Computed values

Task: estimate the rev-vdW-DF2 result for rhombohedral TaS<sub>2</sub> in R-3m.
Answer: DOS near E<sub>F</sub> (about ±0.2 eV) 0.503 states/eV per atom and mean Fermi speed 5.230 10⁵ m/s

Task: estimate the MS0 result for cubic Mg<sub>2</sub>Sc<sub>6</sub>O in Fm-3m.
Answer: DOS near E<sub>F</sub> (about ±0.2 eV) 0.920 states/eV per atom

Q: What does r²SCAN+rVV10 give for tetragonal Ta<sub>3</sub>Se<sub>2</sub> in I4/mmm?
A: The DOS near E<sub>F</sub> (about ±0.2 eV) is 0.406 states/eV per atom.

Task: estimate the DFT (LDA) result for hexagonal Nb<sub>3</sub>Ti<sub>3</sub>Ge<sub>2</sub>Si in P-62m.
Answer: DOS near E<sub>F</sub> (about ±0.2 eV) 0.764 states/eV per atom

Task: estimate the PBEsol+SOC result for C40 NbSi<sub>2</sub>.
Answer: DOS near E<sub>F</sub> (about ±0.2 eV) 0.377 states/eV per atom

Q: What does DFT (PBEsol) give for tetragonal ordered Ta<sub>0.25</sub>Nb<sub>0.75</sub> in P4/nmm (with the lattice vectors of TaW<sub>3</sub>)?
A: The DOS near E<sub>F</sub> (about ±0.2 eV) is 1.359 states/eV per atom.

Q: What does HISS give for Ti<sub>2</sub>ZnN MAX phase (under biaxial strain of +2% in the (0001) plane)?
A: The DOS near E<sub>F</sub> (about ±0.2 eV) is 0.301 states/eV per atom, the strain-induced change in total energy is 13.12 meV atom⁻¹ and the ⟨σ<sub>∥</sub>⟩ (tension positive) is 7.993 GPa.

Task: estimate the DFT (r2SCAN) result for TaW3 in Immm (+2% biaxial strain in the (001) plane, other dimensions held).
Answer: DOS near E<sub>F</sub> (about ±0.2 eV) 0.360 states/eV per atom, mean Fermi speed 7.533 10⁵ m/s, strain-induced change in total energy 25.71 meV atom⁻¹ and ⟨σ<sub>∥</sub>⟩ (tension positive) 11.97 GPa

Q: What does DFT (LDA) give for orthorhombic BaCu<sub>3</sub>O<sub>4</sub> in Cmmm?
A: The DOS near E<sub>F</sub> (about ±0.2 eV) is 0.412 states/eV per atom and the maximum site-projected spin moment is 0.000 μB.

Q: What does r²SCAN+D3(BJ) give for orthorhombic ordered Zr<sub>1.5</sub>Ti<sub>1.5</sub>Te<sub>2</sub> in Amm2 (+2% uniaxial deformation along [100]) (remark: doubtful)?
A: The DOS near E<sub>F</sub> (about ±0.2 eV) is 0.469 states/eV per atom.

Q: What does DFT (LDA) give for Ta2Ni2Sn in Cmmm?
A: The DOS near E<sub>F</sub> (about ±0.2 eV) is 0.606 states/eV per atom.

Task: estimate the DFT (r2SCAN) result for monoclinic Ta<sub>5</sub>Pt in C2/m (under biaxial strain of +0.75% in the (100) plane).
Answer: DOS near E<sub>F</sub> (about ±0.2 eV) 0.618 states/eV per atom, strain-induced change in total energy 1.812 meV atom⁻¹ and ⟨σ<sub>∥</sub>⟩ (tension positive) 2.151 GPa

Q: What does hybrid DFT (HSE06) give for tetragonal HfZrW<sub>2</sub>Ge<sub>2</sub> in I4mm?
A: The DOS near E<sub>F</sub> (about ±0.2 eV) is 0.324 states/eV per atom, the elastic modulus C<sub>11</sub> is 203.7 GPa, the elastic modulus C<sub>12</sub> is 205.8 GPa, the elastic modulus C<sub>13</sub> is 124.0 GPa, the elastic modulus C<sub>33</sub> is 358.8 GPa and the elastic modulus C<sub>44</sub> is 77.56 GPa.

Task: estimate the LAK result for Al.
Answer: DOS near E<sub>F</sub> (about ±0.2 eV) 0.338 states/eV per atom, mean Fermi speed 15.59 10⁵ m/s, direction-averaged Drude plasma frequency 12.35 eV and direction-averaged resistivity scaling figure of merit (ρ<sub>0λ</sub>) 5.460 10⁻¹⁶ Ω m²
When Al (Fm-3m) is measured, the plasma energy is 12.5 eV (Drude fit to optical data) and the product of resistivity and mean free path is 7.6 10⁻¹⁶ Ω m² (single crystal, by Fuchs' model, residual resistivity against thickness).

Task: estimate the mBEEF result for cubic ScZrRuCu in F-43m (with the lattice vectors of ScZrRuIr).
Answer: DOS near E<sub>F</sub> (about ±0.2 eV) 0.569 states/eV per atom

Q: What does DFT (PBEsol) give for cubic WRu<sub>2</sub>Li in Fm-3m?
A: The DOS near E<sub>F</sub> (about ±0.2 eV) is 0.725 states/eV per atom, the mean Fermi speed is 4.104 10⁵ m/s, the direction-averaged Drude plasma frequency is 5.096 eV and the direction-averaged resistivity scaling figure of merit (ρ<sub>0λ</sub>) is 8.351 10⁻¹⁶ Ω m².